- Zr<sub>5</sub>Te<sub>2</sub>Se<sub>2</sub> [C2/m, no. 12]: r2SCAN density of states N(E) averaged over approximately E<sub>F</sub> ± 0.2 eV 0.542 states/eV per atom
- WC-type VN: PET-MAD-S 1.6 (machine-learned potential) volume per atom 8.5 Å^3/atom; vs lab value: VN (Fm-3m): volume = 8.82 Å³/atom (293 K, diffraction)
- Zn<sub>5</sub>SeTe<sub>4</sub> [I-4, no. 82]: LDA (remark: doubtful: it includes the strain energy of another functional's geometry) E<sub>form</sub> -0.44 eV atom⁻¹
- NbKSe<sub>3</sub> [R3m, no. 160]: MACE-MPA-0 (machine-learned potential) (remark: without LO-TO splitting) highest Γ-point phonon frequency 217 1/cm
- Cu2NiSn [Amm2], -1% biaxial strain in the (001) plane: PET-OMat-S (machine-learned potential) volume per atom 13.7 Å^3/atom; vs lab value: unstrained Cu2NiSn (Fm-3m): volume = 13.26 Å³/atom (diffraction)
- SnSi<sub>4</sub>C [P3m1, no. 156]: r2SCAN density of states N(E) averaged over approximately E<sub>F</sub> ± 0.2 eV 0.160 states/eV per atom
- Tl2Ga2Se3Te [P3m1]: PBE+D3(BJ) volume per atom 28.6 Å^3/atom
- GeSSe [P3m1, no. 156]: LDA (remark: doubtful: it includes the strain energy of another functional's geometry) E<sub>form</sub> -0.22 eV atom⁻¹
- PtRhMo<sub>2</sub> [Pmm2, no. 25], -0.8% biaxial strain in the (100) plane: r2SCAN density of states N(E) averaged over approximately E<sub>F</sub> ± 0.2 eV 0.800 states/eV per atom
- ZnGeTe<sub>2</sub> [R-3m, no. 166]: LDA Debye temperature Θ<sub>D</sub> from the average sound velocity 237.3 K
- trigonal Te, -4.5% uniaxial strain along [1-100]: PBE+D3(BJ) volume per atom 31.4 Å^3/atom; vs lab value: unstrained Te (P3121): volume = 33.99 Å³/atom (diffraction)
- Zr2AlN [P63/mmc], +2% biaxial strain in the (0001) plane: PBE cell parameter a 3.318 angstrom, unit-cell edge length c 14.22 angstrom, crystal density 5.473 g/cm³, average nearest-neighbor distance ⟨d<sub>NN</sub>⟩ 2.466 angstrom, smallest first-neighbour distance of nitrogen 2.290 angstrom, maximum first-shell bond length around nitrogen 2.290 angstrom
- HfTi3O8 [C2/m], -3% uniaxial strain along [010]: PET-MAD-S 1.6 (machine-learned potential) energy difference ΔE with respect to the unstrained lattice 12.29 meV/atom, axial stress under uniaxial loading (tensile positive) -12.21 GPa
- rhombohedral Sb2SSeTe [R3m]: PET-MAD-S 1.6+D3(BJ) (machine-learned potential) B<sub>0</sub> 37 GPa
- Sc<sub>2</sub>ZnO<sub>4</sub> [Fd-3m, no. 227]: PBEsol hole conductivity effective mass (directional harmonic mean) 0.938 m0
- ZrHfO<sub>4</sub> [I-4m2, no. 119], +1.5% shear strain between [110] and [001]: r2SCAN (remark: without LO-TO splitting) highest Γ-point phonon frequency 637 1/cm